According to DFT-r2SCAN, SrMnZnAs in P4/nmm has a calculated band gap of 0.00 eV.
According to vdW-DF-C09, Na2PdS2 in Cmc21 has a calculated band gap of 0.90 eV.
As measured, unstrained V3Si (Pm-3n) has a band gap of 0 eV (a metal, no gap). According to DFT-r2SCAN, A15 V3Si in Pm-3n (+1.5% shear strain between [110] and [001]) has a calculated band gap of 0.00 eV.
At the HSE06@PBE level, SnClI in Pnma shows a calculated band gap of 3.12 eV.
According to DFT-HSE06, BaMnSb2 in P4/nmm (on the lattice of SrMnSb2) has a calculated band gap of 0.00 eV.
According to DFT-HSE06, InAl3P4 in Amm2 (-1% (100) biaxial strain) has a calculated band gap of 2.19 eV.
According to SCAN+rVV10, HfSn2PtS8 in P2/m has a calculated band gap of 1.22 eV.
According to HSE06+D3, SiHBr3 in P63 (pressurized to 2 GPa) has a calculated band gap of 5.77 eV.
According to optB88-vdW, C10H18Br2N4S2Sn in P-1 (-2.4% axial strain in the [010] direction) (remark: doubtful: the cells may differ in a second way, such as a distortion that only some of them made, so their differences needn't come from the stated change) has a calculated band gap of 3.49 eV.
At the DFT-HSE06 level, Ca3MgFe2O9 in P-3m1 (remark: doubtful: two programs disagree under PBEsol) shows a calculated band gap of 1.40 eV.
In experiments on BeO (wurtzite, P63mc), the band gap is 10.6 eV. According to TPSS, BeO in Fm-3m has a calculated band gap of 8.74 eV.
At the DFT-PBEsol level, Mg2Ag3Cd3 in P-6m2 shows a calculated band gap of 0.00 eV.
According to DFT-HSE06, Ti4VGa3 in I4/mmm has a calculated band gap of 0.00 eV.
At the DFT-HSE06 level, Hg2Al2SeTe3 in C2 shows a calculated band gap of 0.00 eV.
At the MS-PBEl level, PdNiIn4 in P4/mmm shows a calculated band gap of 0.00 eV.
At the HSE03 level, Ba4SbTe2I in Fmmm shows a calculated band gap of 1.04 eV.
At the DFT (LDA) level, In5GaP3Sb3 in P3m1 shows a calculated band gap of 0.00 eV.
In experiments on Al7As4Sb3 (alloy, F-43m), the band gap is 1.64 eV (film, photocurrent spectrum). At the DD-RSH-CAM level, Al7As4Sb3 in R3 (+2.4% strain along [0001], no Poisson relaxation) shows a calculated band gap of 1.85 eV.
According to B1WC, Sr2As2O2Se3 in C2/m (with the lattice vectors of Sr2Sb2O2Se3) has a calculated band gap of 1.40 eV.
According to rMS-RPBEl, Pt2Al3 in P-3m1 (+1.2% axial strain in the [0001] direction) has a calculated band gap of 0.00 eV.
According to DFT-HSE06, SrAuO2 in Cmmm (remark: doubtful) has a calculated band gap of 0.47 eV.
At the DFT-r2SCAN level, Nb2Ir3Co3 in P-6m2 (with the lattice vectors of Mo2Ir3Co3) shows a calculated band gap of 0.00 eV.
According to AM05, Ba4SbAsBr2 in I-4m2 has a calculated band gap of 0.59 eV.
When unstrained ZnSiAs2 (I-42d) is measured, the band gap is 1.7 eV. At the GW (G0W0@HSE06) level, chalcopyrite ZnSiAs2 (-3.6% (110) biaxial strain) shows a calculated band gap of 1.36 eV.
At the DFT-HSE06 level, MgScAg2 in P4/mmm (with the lattice vectors of MgYAg2) shows a calculated band gap of 0.00 eV.
At the HSE06+D3(BJ) level, P8Se11S in P1 shows a calculated band gap of 2.60 eV.
At the N12 level, YCu2BiO2Se2 in Cmm2 shows a calculated band gap of 1.14 eV.
At the DFT-PBEsol level, UIrSi2 in Immm shows a calculated band gap of 0.00 eV.
According to evGW0@r2SCAN, C9H8ClNO3 in P-1 (pressurized to 1.5 GPa) has a calculated band gap of 5.61 eV.
According to HSE06+D3, CS2 in P42/mnm (pressurized to 0.5 GPa) has a calculated band gap of 3.84 eV.
According to DFT-PBEsol, MoFeIrSn in R3m has a calculated band gap of 0.00 eV.
According to DFT (LDA), MgLuCu2 in Fm-3m has a calculated band gap of 0.00 eV.